First-principles data

When rock salt mercury(II) telluride in Fm-3m, cubic is calculated with PW91, the volume per atom is 28.9 Å3/atom. In the lab, HgTe (F-43m) shows a volume of 33.85 Å³/atom (diffraction).